DFT results

Formula & Symmetry & System & Theory & Computed electronic band gap [eV] & lab value \\
\hline
cubic LaTiO$_{3}$ & Pm$\bar{3}$m & at 4 GPa & DFT-HSE06 & 0.00 & LaTiO3 (phase not stated) at ambient pressure: band gap 0.2 eV (Mott insulating phase, approximate) \\
Sr3MoO6 & C2/m & - & rev-vdW-DF2 & 2.27 & - \\
BAl$_{3}$N$_{2}$P$_{2}$ & P3m1 & - & HSE12s & 0.00 & - \\
VPt4 & C2/m & on the lattice of VAu4 & DFT-HSE06 & 0.00 & - \\
Al$_{3}$BN$_{3}$P & Cm & - & DFT-HSE06 & 0.69 & - \\
Ga2Al2PAs3 & P3m1 & - & DFT-r2SCAN & 1.52 & - \\
Ga8Se5S3 & P3m1 & +2% biaxial strain in the (0001) plane & r²SCAN+D3(BJ) & 1.19 & - \\
TaW$_{6}$Cu & P4/mmm & - & optB88-vdW+SOC & 0.00 & - \\
delafossite YCuO$_{2}$ & R$\bar{3}$m & -1.2% biaxial strain in the (10-10) plane & QSGW & 5.21 & unstrained YCuO2 (phase not stated): optical gap 3.5 eV \\
In$_{3}$N$_{2}$As & I$\bar{4}$m2 & - & DFT-PBEsol & 0.00 & - \\
Li$_{2}$SiWO$_{6}$ & R3 & - & PBEsol0 & 5.26 & - \\
LuInSn$_{2}$ & P4/nmm & - & HSEsol & 0.00 & - \\
Ge$_{4}$SeTe$_{3}$ & Pm & at 4 GPa & WC & 0.20 & - \\
ZnHfO$_{3}$ & I4/mcm & - & DFT-PBEsol & 0.65 & - \\
In$_{5}$AlAs$_{4}$Sb$_{2}$ & P3m1 & - & HISS & 0.31 & - \\
Sc$_{4}$Sb$_{2}$PS & P4/mmm & on the lattice of Sc4Sb2PSe & r²SCAN+SOC & 0.00 & - \\
In$_{2}$GaSe$_{2}$S & P3m1 & at 0.5 GPa & DFT (LDA) & 0.46 & - \\
Ba$_{3}$Ti$_{2}$O$_{7}$ & Imm2 & -1% biaxial strain in the (010) plane & rSCAN & 2.40 & - \\
Sc2PbZrO6 & R3 & - & DFT-HSE06 & 4.35 & - \\
InMnGaBr$_{6}$ & P312 & - & B3LYP & 2.22 & - \\
KLaRu$_{2}$O$_{6}$ & C2/m & - & DFT-PBEsol & 0.00 & - \\
1T-PdSe2 & P-3m1 & - & HSE06+D3(BJ) & 0.00 & PdSe2 (Pbca): band gap 0.4 eV (powder, resistivity) \\
Cs2NaTiCl6 & Fm-3m & at 6 GPa & DFT (LDA) & 0.00 & - \\
InScPt$_{2}$Ga$_{2}$ & P$\bar{3}$m1 & - & revTPSS & 0.00 & - \\